Computed values

crystal	space group	system	experiment	functional	theoretical band gap [eV]
CsHSe	P21/m	-	-	DD-RSH-CAM	5.14
Mg₂Y₃Sc	P4/mmm	[100] axis strained uniaxially by +3%	-	MS-PBEl	0.00
Mg₂SiO₄	I-42d	-	Mg2SiO4 (forsterite, Pnma): band gap 8.4 eV (single crystal)	AM05	4.73
BaNb₂O₆	C2/m	[001] axis strained uniaxially by -2.4%	unstrained BaNb2O6 (C2221): band gap 3.84 eV (powder, diffuse reflectance)	evGW0@PBEsol	5.76
Cd2GeS4	I-42m	-	-	vdW-DF-cx	1.88
Cs₄TlI₅	I4	-	-	HISS+SOC	4.10
RbLiI2	Cmcm	-	-	BEEF-vdW	3.89
orthorhombic Bi₂SiO₅	Cmc2₁	-	-	CAM-B3LYP	6.87